1. ordered Hf0.5Ti0.5ZrNbN3 (Amm2): PET-MAD-S 1.6 (machine-learned potential) cell volume per atom 11.2 Å^3/atom
2. titanium oxide TiO2 (P42/nmc): PET-OMAD-S (machine-learned potential) cell volume per atom 9.6 Å^3/atom [experimental value: TiO2 (P42/mnm): volume 10.38 Å³/atom (diffraction)]
3. Al2SeS (P-6m2), Pb substituting for Al (next to 1 Al and 3 S), 1 in 16: PBE+D3(BJ) substitution energy E_sub 1.91 eV
4. Zr-Nb compound ZrNb (P21/m), (001) surface, film 17.0 angstroms in thickness: DFT-PBE (remark: doubtful: it includes the strain energy of another functional's geometry) specific surface energy 1.63 J/m^2